Computed values

α-tin in Fd$\bar{3}$m was studied in LAK, where its density of states within about 0.2 eV of the Fermi energy equals 0.035 states/eV per atom, its VRH shear modulus G equals 23.55 GPa, its isotropic Young's modulus in the Voigt–Reuss–Hill (VRH) scheme equals 57.87 GPa, its C$_{11}$ equals 58.07 GPa, its C$_{12}$ equals 24.31 GPa and its C$_{44}$ equals 29.43 GPa. When it is measured, the C11 is 69 GPa (inelastic neutron scattering), the C12 is 29 GPa (diamond) and the C44 is 36.2 GPa (gray tin, 300 K). When Sn (I41/amd) is measured, the shear modulus is 17.2 GPa. When Sn (tetragonal, I41/amd) is measured, the Young's modulus is 49.9 GPa.

ZrPtSe4 in P2/m (+3% uniaxial strain along [100]) was studied in LDA, where its strain energy equals 2.039 meV/atom and its uniaxial stress σ (positive in tension) equals 0.966 GPa.

Within LAK, NbMn$_2$Al in Fm$\bar{3}$m (using the NbRu$_2$Al cell parameters) is found to have a density of states within about 0.2 eV of the Fermi energy of 0.622 states/eV per atom, a mean carrier speed at the Fermi energy of 3.897 10⁵ m/s, a spin polarization near the Fermi level of 1.07 % and a highest spin moment of any atom of 3.473 Bohr magnetons.

MgCo$_2$O$_3$ in P3m1 was studied in AM05+U (remark: doubtful), where its hole eff. mass (directional harmonic avg.) equals 0.825 m_e.

Within RPBE+D3, BeAu$_4$O$_6$ in R$\bar{3}$m is found to have a computed E$_g$ of 0.4 eV.

LaLuTa2O8 in C2 (-2.4% biaxial strain in the (100) plane) was studied in PBEsol, where its largest O–ligand distance in the first coordination shell equals 1.959 angstrom and its strain perpendicular to the (100) plane equals 1.927 %.

MgGe3O7 in C2 was studied in HSE06@PBE, where its computed E$_g$ equals 4.7 eV.

Within SevenNet-0 (machine-learned potential), W$_3$Mo$_2$Si$_{10}$ in C2/m (+3% uniaxial deformation along [010]) is found to have a strain energy of 5.795 meV/atom and a uniaxial stress σ (positive in tension) of 4.447 GPa.

Zn4GeSiO8 in I-4 (-0.75% uniaxial strain along [001]) was studied in PBEsol, where its CBM effective mass equals 0.29 m_e.

Within revPBE, rock-salt InP in Fm-3m (remark: doubtful: it includes the strain energy of another functional's geometry) is found to have an E − E$_{ZB}$ of 271.4 meV/atom.

Hf$_3$VO$_8$ in P$\bar{4}$m2 was studied in PBEsol, where its net spin moment equals 0.1 μ_B/atom.

MgNiO$_2$ in R$\bar{3}$m was studied in PBEsol, where its highest spin moment of any atom equals 1.534 Bohr magnetons.

Within PET-OMat-S (machine-learned potential), an isolated sheet of SnHgTeSe (uniaxial ΔL/L$_0$ = -0.75% along the in-plane direction orthogonal to a shortest lattice vector) is found to have a strain energy of 0.342 meV/atom and a uniaxial membrane stress (negative in compression) of -0.334 N/m.

ScInN$_2$ in Pna2$_1$ was studied in PET-OMAD-S (machine-learned potential), where its volume per atom equals 15 A^3/atom.

Au2C in P42/mnm was studied in PBEsol, where its density of states within about 0.2 eV of the Fermi energy equals 0.745 states/eV per atom.

titanium monosilicide in Cmmm (-2% uniaxial deformation along [001]) was studied in PET-OMAD-S (machine-learned potential), where its lowest zone-center optical phonon frequency (negative if imaginary) equals 191.5 cm⁻¹.